DFT results

trigonal Co$_{6}$N (#162) by PBEsol (remark: doubtful) → density of states N(E) averaged over approximately E$_{F}$ ± 0.2 eV 1.216 states/eV per atom
TaMoRu3Co3 (No. 115) by WC → density of states N(E) averaged over approximately E$_{F}$ ± 0.2 eV 0.936 states/eV per atom
CrFe5Al4 (P4/mmm), +0.75% uniaxial strain along [001] by PBEsol (remark: doubtful) → density of states N(E) averaged over approximately E$_{F}$ ± 0.2 eV 1.014 states/eV per atom, spin polarization ratio near the Fermi energy -50.12 %
Bi2RuFeO6 (P4/mmm), at 20 GPa by OFR2 → density of states N(E) averaged over approximately E$_{F}$ ± 0.2 eV 0.425 states/eV per atom, spin polarization ratio near the Fermi energy -53.63 %, maximum site-projected spin moment 3.285 μ_B
tetragonal TiNiZn$_{5}$ (#123), ε$_{biax}$ = +2.4% in the (001) plane by revTPSS → density of states N(E) averaged over approximately E$_{F}$ ± 0.2 eV 0.393 states/eV per atom
hexagonal Zr$_{3}$Ir$_{2}$RhGa$_{3}$ (#189) by HSE06 → density of states N(E) averaged over approximately E$_{F}$ ± 0.2 eV 0.411 states/eV per atom
In2Te (Fmm2), +3.6% shear strain between [100] and [010] by PBEsol+D3(BJ) → density of states N(E) averaged over approximately E$_{F}$ ± 0.2 eV 0.322 states/eV per atom, mean Fermi velocity ⟨v$_{F}$⟩ 6.869 10⁵ m/s
rhombohedral HfAlS$_{2}$ (#166), at the lattice parameters of HfInS$_{2}$ by MS1 → density of states N(E) averaged over approximately E$_{F}$ ± 0.2 eV 0.406 states/eV per atom, mean Fermi velocity ⟨v$_{F}$⟩ 5.930 10⁵ m/s
rhombohedral Co$_{4}$CuAl$_{3}$ (#166) by r2SCAN → density of states N(E) averaged over approximately E$_{F}$ ± 0.2 eV 0.557 states/eV per atom
tetragonal Co$_{2}$B (dicobalt boride) (#140), under uniaxial strain of +1% in the [110] direction by SOGGA11 → density of states N(E) averaged over approximately E$_{F}$ ± 0.2 eV 1.167 states/eV per atom, spin polarization ratio near the Fermi energy -52.17 %, maximum site-projected spin moment 1.037 μ_B, E$_{strain}$ 0.706 meV/atom, uniaxial stress (tension positive) 2.348 GPa; vs experimental value: unstrained Co2B (tetragonal CuAl2-type, I4/mcm): ordered moment = 0.8 μB (for Co)
Ti2CuAl (P21/m), -1.2% uniaxial strain along [100] by PBEsol → density of states N(E) averaged over approximately E$_{F}$ ± 0.2 eV 0.751 states/eV per atom, E$_{strain}$ 0.906 meV/atom, uniaxial stress (tension positive) -1.241 GPa
rhombohedral LaCuO$_{3}$ (#167), ε$_{biax}$ = -0.5% in the (0001) plane by TASK → density of states N(E) averaged over approximately E$_{F}$ ± 0.2 eV 0.243 states/eV per atom